DFT results

DFT-r2SCAN gives post-perovskite manganese(III) oxide (space group Cmcm) a largest local moment of 4.00 Bohr magnetons, a μ0M of 0.00 T and a FM stabilisation energy against the most favourable competing order of -45 meV per magnetic atom. In the lab, Mn2O3 (Pbca) shows an ordered moment of 3.3 μB (for Mn, 2 K, neutron powder diffraction).

DFT-r2SCAN predicts that the lead ruthenium oxide PbRuO3 (space group Imma) has a magnetic moment of 0.40 μ_B/atom.